Computed values

crystal  symmetry  system  method  remark  result  experiment
Ca3MoO6  C2/m  -  MACE-MPA-0 (machine-learned potential)  -  volume 13.5 Å³/atom  -
ScCo2BSi  I4mm  -  GGA-PBEsol  -  volume 11.4 Å³/atom  -
Mg4NiRh  Cmmm  -1% biaxial strain in the (010) plane  GGA-PBEsol  -  density of states within about 0.2 eV of the Fermi level 0.405 states/eV per atom  -
TiZr₂S₆  C2/m  -  HSE06+D3(BJ)  -  calculated band gap 0.98 eV  -
AuPS₂  Pm  +2% (100) biaxial strain, out-of-plane dimension fixed  rev-vdW-DF2  -  energy relative to the unstrained cell 6.754 meV/atom; mean in-plane stress, positive in tension 2.332 GPa  -
Li₄NCl  R3̄m  under biaxial strain of -0.5% in the (0001) plane  DFT-LDA  doubtful  hole mass (harmonic mean over directions) 0.975 m_e  -
Mg3Hg3Se2S4  Cm  -  r2SCAN meta-GGA  -  lowest optical phonon at the zone centre (negative if imaginary) 24.12 cm⁻¹  -
HfPtS₃Te  P3m1  -  rVV10  -  density of states within about 0.2 eV of the Fermi level 0.204 states/eV per atom; shear modulus (Hill average) 22.07 GPa; Young's modulus (Hill average) 56.11 GPa; elastic constant C11 119.5 GPa; elastic constant C12 32.34 GPa; elastic constant C13 18.69 GPa  -
NiAs-type BaO  -  initial structure: P63/mmc  r2SCAN meta-GGA  -  lowest optical phonon at the zone centre (negative if imaginary) 79.17 cm⁻¹; mean lattice thermal conductivity at 300 K 4.651 W/(m K); lattice thermal conductivity across the c axis at 300 K 4.372 W/(m K); lattice thermal conductivity along the c axis at 300 K 5.210 W/(m K); mean lattice thermal conductivity at 300 K with a single isotope of each element 4.663 W/(m K)  BaO (Fm-3m): thermal conductivity 2.3 W/(m K) (300 K), thermal conductivity 3 W/(m K) (ceramic, 298 K)
Zr₂Si  I4/mcm  -  GGA-PBEsol  -  lowest optical phonon at the zone centre (negative if imaginary) 148.8 cm⁻¹  -
L12 Ni₃Sn  -  under biaxial strain of -1.5% in the (001) plane  GGA-PBEsol  without LO-TO splitting  top optical phonon 275 cm-1  -
La₂RuPd  P4/mmm  -  GGA-PBEsol  -  resistivity times mean free path, ρλ (along c) 26.49 10⁻¹⁶ Ω m²  -
Hf₃MnP₄  P3m1  -  GGA-PBEsol  -  energy of formation -1.15 eV/atom  -
Cu₂Zn₃  R3̄m  -  r2SCAN+SOC  -  volume 12.7 Å³/atom  -
HfTi₂Ga  Pmmm  -  HSE06 hybrid DFT  without LO-TO splitting  top optical phonon 237 cm-1  -
Pt2AsP3  P21  -  GGA-PBEsol  -  mean electron mass 0.19 m_e  -
Na₂MoO₂Se₂  C2/c  -  GGA-PBEsol  -  elastic Debye temperature 137.1 K  -
ZrInZn₂  I4̄m2  -  r2SCAN meta-GGA  -  energy of formation -0.11 eV/atom  -
ordered ZnGa₀.₅Al₀.₅  C2/m  at p = 8 GPa  HSE06 hybrid DFT  -  volume 14.8 Å³/atom  -
AlIn2B2As5  Cm  -  r2SCAN meta-GGA  -  density 5.250 g/cm³; mean distance to the nearest neighbour 2.254 Å; lattice constant a 19.91 Å; lattice constant b 3.813 Å; lattice constant c 5.676 Å; β of the conventional cell 106.5 °  -
YPt₃B₂  P6/mmm  -  r2SCAN meta-GGA  -  density of states within about 0.2 eV of the Fermi level 0.559 states/eV per atom; Drude plasma energy (mean over directions) 6.322 eV; Drude plasma energy (in the basal plane) 4.771 eV; Drude plasma energy (along c) 8.625 eV; resistivity times mean free path, ρλ (mean over directions) 9.049 10⁻¹⁶ Ω m²; resistivity times mean free path, ρλ (in the basal plane) 13.40 10⁻¹⁶ Ω m²  -
ZrLiAg  P4/nmm  -  MACE-MPA-0 (machine-learned potential)  -  shear modulus (Hill average) 21.04 GPa; Young's modulus (Hill average) 55.04 GPa; elastic constant C11 76.01 GPa; elastic constant C12 35.58 GPa; elastic constant C13 40.66 GPa; elastic constant C33 51.05 GPa  -
TaVC₂  P4/mmm  -  PET-MAD-S 1.6 (machine-learned potential)  -  volume 10.2 Å³/atom  -
ordered Sc₀.₅In₀.₂₅Ga₀.₂₅N  P2/m  -  SCAN  doubtful: it includes the strain energy of another functional's geometry  energy of formation -1.06 eV/atom  -
Ca₄BiSeSI  I4̄m2  -  PET-OMAD-S (machine-learned potential)  -  elastic Debye temperature 262.7 K  -
Li₂BaCdSb₂  C2/m  -  SCAN  doubtful: it includes the strain energy of another functional's geometry  energy of formation -0.71 eV/atom  -
KHBr2  R-3m  -1.2% uniaxial strain along [1-100]  GGA-PBEsol  -  volume 35.8 Å³/atom  -
ordered Ta₂.₅Nb₁.₅Pt  Amm2  -  r2SCAN meta-GGA  -  energy of formation -0.24 eV/atom  -
TiPtS₂Te₂  P3m1  -  DFT-LDA  -  net moment 0.04 μB/atom  -
wurtzite AlSb  -  -  RPA@r2SCAN  -  energy of formation -0.32 eV/atom  AlSb (F-43m): formation enthalpy -50.4 kJ/mol, or -0.261 eV per atom
CdHg2Zn2S5  R3m  -  r2SCAN meta-GGA  -  calculated smallest direct gap 0.876 eV  -
hcp Pd  P63/mmc  -  r2SCAN meta-GGA  doubtful  Drude plasma energy (in the basal plane) 6.869 eV  Pd (Fm-3m): plasma energy 5.67 eV (from infrared Drude fit, optical)